Formula & Space group & System & expt. & Method & Remark & Result \\
\hline
MnFe$_{3}$Co$_{2}$Ni$_{2}$ & Amm2 & pressure: 20 GPa & - & optPBE-vdW & - & DOS near E$_{F}$ (about ±0.2 eV) 1.170 states/eV per atom; near-E$_{F}$ spin polarization 25.19 %; maximum local spin moment 2.031 μ_B \\
CSe$_{2}$ & P4$_{2}$/mnm & pressure: 3 GPa & - & rVV10 & - & calculated direct band gap 1.506 eV \\
infinite-layer CaFeO$_{2}$ & P4/mmm & pressure: 4 GPa & - & r²SCAN & - & magnetic moment 0.87 μB per atom \\
Au$_{3}$In & Pmmn & +2.25% (001) biaxial strain & unstrained Au3In (Pmmn): volume 17.98 Å³/atom (diffraction) & r²SCAN & - & volume per atom 18.6 Å³/atom \\
Li$_{2}$Cu$_{2}$CrTe$_{4}$ & C2/m & - & - & r²SCAN & - & magnetic moment 0.31 μB per atom \\
C$_{28}$H$_{30}$O$_{2}$S$_{2}$ & P$\bar{1}$ & pressure: 1.5 GPa & C28H30O2S2 (P-1) at ambient pressure: volume 9.95 Å³/atom (293 K, diffraction) & r²SCAN+D4 & - & volume per atom 8.5 Å³/atom \\
C$_{38}$H$_{22}$ & P2$_{1}$/c & - & - & r²SCAN+D4 & doubtful: the k-points may have missed a band edge, or a crossing of bands & electron effective mass m* 3.17 m_e \\
Cu4AlGaO7 & P63/mmc & - & - & r²SCAN & - & volume per atom 10.7 Å³/atom \\
Pb$_{4}$SnSe$_{3}$Te$_{2}$ & I4mm & -1% (001) biaxial strain & - & r²SCAN & - & calculated band gap 0.57 eV \\
ZrTiCo2 & Fm-3m & -2.4% biaxial strain in the (111) plane & - & r²SCAN+SOC & - & magnetic moment 0.47 μB per atom \\
Ba$_{2}$PdS & R$\bar{3}$m & - & - & PBEsol & - & K$_{0}$ 39 GPa \\
YAB (YAl3B4O12) & R32 & at 12 GPa & - & HSE06 & doubtful & directionally averaged hole effective mass (harmonic mean) 5.857 m_e \\